Calculated properties

Calculations on MgZn2S3 (010) [Cm, no. 8] (film thickness 11.5 Å) with HSE06@PBE yield a computed smallest direct gap of 3.901 eV. Calculations on monoclinic InGaO3 (100) [C2/m, no. 12] (film thickness 6.4 Å) with r2SCANh yield a computed smallest direct gap of 3.453 eV. As measured, bulk InGaO3 (β-Ga2O3 type, C2/m) has a band gap of 3.3 eV (approximate). With PBE+D3(BJ), we obtain for a sheet of SnSSe [C2/m] (2 layers) a computed smallest direct gap of 0.852 eV. With DFT (PBE), we obtain for the (100) surface of MgZnO2 [Ama2] (4.9 Å film) a computed smallest direct gap of 1.824 eV. Experiment gives MgZnO2 (alloy, P63mc) a band gap of 4.5 eV (film). Calculations on a (001) slab of AlN (t ≈ 10 Å, outermost Al atoms replaced with Sc) with DFT (PBEsol) yield a computed smallest direct gap of 0.298 eV. With HSE06@PBE, we obtain for a (0001) slab of CaMg2Sb2 (t ≈ 8 Å, outermost Mg atoms replaced with Zn) a computed smallest direct gap of 0.901 eV. Calculations on the (0001) surface of alpha-quartz SiO2 [P3221] (5.5 Å film) with HSEsol yield a computed smallest direct gap of 5.103 eV. In experiments on bulk SiO2 (P42/mnm), the optical gap is 8.75 eV (single crystal, 290 K, optical absorption threshold). With HSE06@PBE, we obtain for a two-dimensional crystal of ordered Sn0.5Ge0.5S [Pmc21, no. 26] (2-layer stack) a computed smallest direct gap of 2.058 eV.